formula & symmetry & theory & remark & computed band gap [eV] & measured \\
\hline
CsSmZnTe3 & Cmcm & HSE06 & 4f levels left out & 2.02 & - \\
CrTaO4 & Cmmm & HSE06 & - & 2.69 & CrTaO4 (alloy, P42/mnm): band gap = 2.82 eV (UV-vis diffuse reflectance) \\
ScSbS3 & P2_1/m & HSE06 & - & 1.33 & - \\
Sr2CuO2Cl & R-3m & DD-r2SCANH with spin-orbit coupling & - & 5.33 & - \\
FeZnLuO4 & P2/m & HSE06 & - & 3.66 & - \\
Sm2Mo3O12 & C2/c & HSE06 & 4f levels left out & 4.77 & - \\
Lu31AlO64 & Cm & r2SCAN & - & 4.22 & - \\
cubic BiAuCa & - & r2SCAN+rVV10 & - & 0.00 & - \\
Hf7Ba2O16 & R-3 & r2SCAN+rVV10 & - & 4.58 & - \\
Ge4Se3S & P-1 & HSE06 & - & 1.47 & GeS0.25Se0.75 (alloy, Pnma): band gap = 1.27 eV (nanostructure, diffuse reflectance) \\
Sr24Sb8B8SeO23 & Amm2 & r2SCANh & - & 2.97 & - \\
HgMg2S3 & Cmc2_1 & r2SCAN+rVV10 & - & 2.42 & - \\